First-principles data

At the DFT (PBE) level, orthorhombic SnTi3 shows a volume of 18.0 Å³/atom. Experiment gives LiTaO3 (R3c) a volume of 10.56 Å³/atom (diffraction). According to PET-OMat-S+D3(BJ) (machine-learned potential), ferroelectric LiTaO3 (R3c) has a volume of 10.5 Å³/atom. At the PET-OMat-S (machine-learned potential) level, W2CrMoO12 (Imm2) shows a volume of 14.0 Å³/atom. According to r²SCAN+D3(BJ), Na4HF3 (Pm-3m) has a volume of 12.3 Å³/atom.